In the lab, RuO2 (P42/mnm) shows a plasma energy of 5.22 eV (Drude term of Drude-Lorentz fit, bulk) and a plasma energy of 3.16 eV (in the basal plane, for light polarised along a, at 10 K and at room temperature, from optical reflectivity, on a single crystal). According to PBEsol, rutile RuO2 has an electronic DOS in a window of about ±0.2 eV centered on the Fermi energy of 0.566 states/eV per atom, a directionally averaged bare plasma frequency of 3.630 eV, an intraband plasma energy for polarisation parallel to the basal plane of 3.605 eV, an intraband plasma energy for polarisation parallel to the c axis of 3.680 eV, a mean ρ0 × λ over crystal directions of 11.73 10⁻¹⁶ Ω m² and an in-plane ρλ product of 12.14 10⁻¹⁶ Ω m². According to LDA (VWN), A15 V3Si has an electronic DOS in a window of about ±0.2 eV centered on the Fermi energy of 1.531 states/eV per atom.